Computed values

Crystal & Space group & measured & Functional & Atomic volume [Å³/atom] \\
\hline
trigonal Sr$_{5}$Bi$_{2}$Te$_{2}$Se$_{6}$ & P$\bar{3}$m1 & - & r2SCAN+rVV10 & 31.4 \\
rhombohedral Cs$_{6}$OCl$_{4}$ & R$\bar{3}$c & volume = 38.18 Å³/atom (diffraction) & HSE06 & 40.1 \\
tetragonal Cu$_{3}$SiO$_{4}$ & P4/n & - & r2SCAN+U+rVV10 & 11.9 \\
tetragonal CaRh$_{4}$Si$_{3}$ & P4/mmm & - & r²SCAN & 15.7 \\